Computed values

Crystal & Space group & measured & Functional & Remark & Result \\
\hline
C15 ScIr$_2$ & - & formation enthalpy = -198.9 kJ/mol (powder, direct synthesis calorimetry) & the RPA on formation and cohesion (on r²SCAN's orbitals) & - & formation energy E$_f$ at the RPA level -0.72 eV/atom; RPA cohesive energy 6.87 eV/atom \\
Ga1 H4 K1 & Pnma & - & the RPA on formation and cohesion (on r²SCAN's orbitals) & - & formation energy E$_f$ at the RPA level -0.23 eV/atom \\
Ba2 Ca2 O1 Sb2 & I4/mmm & - & the RPA on formation and cohesion (on r²SCAN's orbitals) & - & formation energy E$_f$ at the RPA level -1.86 eV/atom; RPA cohesive energy 3.95 eV/atom \\
TiFe5 & Cmmm & - & the RPA on formation and cohesion (on r²SCAN's orbitals) & from hcp Ti & formation energy E$_f$ at the RPA level -0.077 eV/atom \\